Task: estimate the LDA result for AuPd<sub>3</sub> (R-3m).
Answer: DOS near E<sub>F</sub> (about ±0.4 eV) 1.432 states/eV per atom

Task: estimate the r²SCAN+rVV10 result for Co<sub>2</sub>FeMn (P4/mmm).
Answer: DOS near E<sub>F</sub> (about ±0.4 eV) 0.499 states/eV per atom, spin polarisation near the Fermi level 26.49 % and largest local spin magnetic moment μ<sub>spin</sub> 3.155 μB

Task: estimate the r²SCAN result for La2Rh3Ni (R-3m).
Answer: DOS near E<sub>F</sub> (about ±0.4 eV) 0.585 states/eV per atom, Voigt–Reuss–Hill shear modulus 39.38 GPa, E<sub>Hill</sub> 107.8 GPa, stiffness matrix element C11 199.2 GPa, stiffness matrix element C12 104.1 GPa and stiffness matrix element C13 103.1 GPa

Task: estimate the PBEsol result for GaMgSiY<sub>3</sub> (I4/mmm).
Answer: DOS near E<sub>F</sub> (about ±0.4 eV) 0.702 states/eV per atom, Voigt–Reuss–Hill shear modulus 23.01 GPa, E<sub>Hill</sub> 61.30 GPa, highest zone-center phonon frequency of the computed cell 237.8 1/cm, mixing enthalpy with respect to P4/mmm MgY<sub>3</sub>Ga<sub>2</sub> and P4/mmm MgY<sub>3</sub>Si<sub>2</sub> 1.636 meV per atom and ν<sub>VRH</sub> 0.332

Q: What does PBEsol give for Hf<sub>3</sub>Si<sub>2</sub>V (Cmmm) (remark: doubtful: the average over energy may be far from the value at the Fermi level itself, and can even change the other way)?
A: The DOS near E<sub>F</sub> (about ±0.4 eV) is 0.682 states/eV per atom.

Q: What does r²SCAN+SOC give for ZnSi (Pnma)?
A: The DOS near E<sub>F</sub> (about ±0.4 eV) is 0.225 states/eV per atom.

Task: estimate the PBEsol result for CrLi<sub>3</sub>Mo<sub>2</sub>O<sub>6</sub> (C2/m) (remark: not the ground state).
Answer: DOS near E<sub>F</sub> (about ±0.4 eV) 0.213 states/eV per atom, spin polarisation near the Fermi level -18.20 % and largest local spin magnetic moment μ<sub>spin</sub> 1.733 μB

Q: What does r²SCAN give for Al<sub>6</sub>CoIr<sub>2</sub>Ti<sub>3</sub> (Cmmm)?
A: The DOS near E<sub>F</sub> (about ±0.4 eV) is 0.610 states/eV per atom.

Task: estimate the LDA result for ScZn2 (P6/mmm).
Answer: DOS near E<sub>F</sub> (about ±0.4 eV) 0.716 states/eV per atom

Task: estimate the HISS result for PtSi<sub>2</sub> (Fm-3m).
Answer: DOS near E<sub>F</sub> (about ±0.4 eV) 0.195 states/eV per atom and highest zone-center phonon frequency of the computed cell 435.6 1/cm

Task: estimate the LDA result for STaTi (P4/nmm).
Answer: DOS near E<sub>F</sub> (about ±0.4 eV) 0.587 states/eV per atom

Measurements on Ni0.5Pt0.5 (alloy, Fm-3m) find an ordered moment of 0.28 μB (for Ni, magnetic diffuse neutron scattering).
Task: estimate the optB86b-vdW result for L10 NiPt (P4/mmm).
Answer: DOS near E<sub>F</sub> (about ±0.4 eV) 1.527 states/eV per atom, spin polarisation near the Fermi level -33.64 % and largest local spin magnetic moment μ<sub>spin</sub> 0.708 μB

Task: estimate the r²SCAN+SOC result for As<sub>4</sub>CaSr<sub>7</sub> (R3m) (on the lattice of Sr7CaP4).
Answer: DOS near E<sub>F</sub> (about ±0.4 eV) 0.474 states/eV per atom

Task: estimate the r²SCAN result for MgMoO<sub>4</sub>Sc (Imma).
Answer: DOS near E<sub>F</sub> (about ±0.4 eV) 0.372 states/eV per atom

Q: What does rMS-RPBEl give for Ba<sub>2</sub>Pt<sub>3</sub> (P-3m1)?
A: The DOS near E<sub>F</sub> (about ±0.4 eV) is 0.656 states/eV per atom.

Q: What does PBEsol give for famatinite-type Cu<sub>3</sub>SbSe<sub>4</sub>?
A: The DOS near E<sub>F</sub> (about ±0.4 eV) is 0.390 states/eV per atom.